{"compound": "Li2SnCSiO7", "space_group": "P2_1/m, no. 11", "method": "SevenNet-0 (machine-learned potential)", "E_form [eV per atom]": -2.02}
{"compound": "Hf2Mo3SiCN3", "space_group": "Imm2, no. 44", "method": "PET-MAD-S 1.6 (machine-learned potential)", "volume [Å³ per atom]": 12.9}
{"compound": "TaMoS4", "space_group": "P-3m1, no. 164", "system": "biaxial ε∥ = -0.8%, (10-10) plane", "method": "PBE+D3(BJ)", "remark": "doubtful", "electronic DOS in a window of about ±0.4 eV centered on the Fermi energy [states/eV per atom]": 0.317}
{"compound": "BaPbZr2O6", "space_group": "Pmm2", "system": "+3% biaxial strain in the (001) plane, other dimensions held", "method": "PBE", "remark": "doubtful", "orientationally averaged effective hole mass (harmonic average) [m0]": 1.749}
{"compound": "ZrWSe2S2", "space_group": "P3m1, no. 156", "method": "PET-OMat-S (machine-learned potential)", "remark": "doubtful: it includes the strain energy of another functional's geometry", "E_form [eV per atom]": -0.89}
{"compound": "InScO3", "space_group": "R3m, no. 160", "method": "PBEsol", "volume [Å³ per atom]": 12.8}
{"compound": "Mn5Si3", "space_group": "P6_3/mcm, no. 193", "system": "[11-20] axis strained uniaxially by -1%", "method": "MACE-MPA-0 (machine-learned potential)", "volume [Å³ per atom]": 11.7, "experiment": "unstrained Mn5Si3 (P63/mcm): volume = 12.38 Å³/atom (diffraction)"}
{"compound": "BaSi2", "space_group": "P6/mmm, no. 191", "method": "PET-OMAD-S (machine-learned potential)", "volume [Å³ per atom]": 24.4, "experiment": "volume = 26.87 Å³/atom (diffraction)"}
{"compound": "Al4PAs3", "space_group": "R3m, no. 160", "method": "mBJ", "orientationally averaged effective hole mass (harmonic average) [m0]": 0.350}
{"compound": "HfSiO4", "space_group": "P2_1/c, no. 14", "method": "PBEsol", "calculated band gap Eg [eV]": 3.06, "experiment": "HfSiO4 (amorphous): band gap = 6.0 eV"}
{"compound": "GaAlO3", "space_group": "P2_1, no. 4", "system": "[100] axis strained uniaxially by +0.75%", "method": "PBEsol", "remark": "doubtful", "orientationally averaged effective hole mass (harmonic average) [m0]": 4.029}
{"compound": "Cr2As", "space_group": "P4/nmm, no. 129", "system": "biaxial ε∥ = +1%, (001) plane", "method": "PBE", "remark": "doubtful", "net spin moment [Bohr magnetons per atom]": 0.00}
{"compound": "ScIn2GaO6", "space_group": "R3, no. 146", "system": "biaxial ε∥ = -1.2%, (0001) plane", "method": "SevenNet-l3i5 (machine-learned potential)", "strain energy [meV/atom]": 3.561, "average in-plane stress (σxx + σyy)/2 (tensile > 0) [GPa]": -3.933}
{"compound": "AlBN2", "space_group": "P3m1, no. 156", "method": "HSE06@PBE", "calculated smallest direct gap [eV]": 6.510}
{"compound": "Mn5FeSn2", "space_group": "Amm2, no. 38", "system": "at a pressure of 15 GPa", "method": "PBEsol", "largest atomic spin magnetic moment [Bohr magnetons]": 1.533}
{"compound": "TiNbSiGe", "space_group": "Pmm2, no. 25", "method": "r2SCAN", "volume [Å³ per atom]": 15.8}
{"compound": "CuAu-type InGaP2", "system": "biaxial ε∥ = -2%, (001) plane", "method": "PBE", "lattice constant a [angstrom]": 3.961, "lattice parameter c [angstrom]": 5.870, "theoretical density [g cm⁻³]": 4.444, "mean NN distance [angstrom]": 2.430, "smallest first-neighbour distance of phosphorus [angstrom]": 2.394, "maximum distance from P to its first-shell neighbors [angstrom]": 2.540}
{"compound": "AlInGa2O6", "space_group": "P-3m1, no. 164", "method": "MACE-MPA-0 (machine-learned potential)", "elastic tensor component C44 [GPa]": 98.99, "Hill-averaged Poisson ratio": 0.322, "vL (polycrystal) [km s⁻¹]": 6.892, "S-wave velocity of the polycrystalline material [km s⁻¹]": 3.535, "Debye temperature (elastic) [K]": 529.6}
{"compound": "Zr3TiO8", "space_group": "P-43m", "method": "SevenNet-l3i5 (machine-learned potential)", "E_form [eV per atom]": -3.24}
{"compound": "YIn2GaO6", "space_group": "R3, no. 146", "method": "r2SCAN", "volume [Å³ per atom]": 12.2}
{"compound": "W4SSe7", "space_group": "Pm", "method": "PBE+D3(BJ)", "volume [Å³ per atom]": 19.6}
{"compound": "ZrCo2", "space_group": "Fd-3m", "method": "LDA (VWN)", "electronic DOS in a window of about ±0.2 eV centered on the Fermi energy [states/eV per atom]": 1.229}
{"compound": "zincblende SnC", "space_group": "F-43m, no. 216", "method": "PBEsol", "Voigt–Reuss–Hill shear modulus [GPa]": 87.80, "polycrystalline Young's modulus (Hill) [GPa]": 216.2, "elastic tensor component C11 [GPa]": 209.2, "elastic tensor component C12 [GPa]": 96.73, "elastic tensor component C44 [GPa]": 118.3}
{"compound": "Zn3B2Ge3C2", "space_group": "P-6m2", "system": "on the lattice of Hg3B2Ge3C2", "method": "optB86b-vdW", "remark": "doubtful", "electronic DOS in a window of about ±0.2 eV centered on the Fermi energy [states/eV per atom]": 0.173}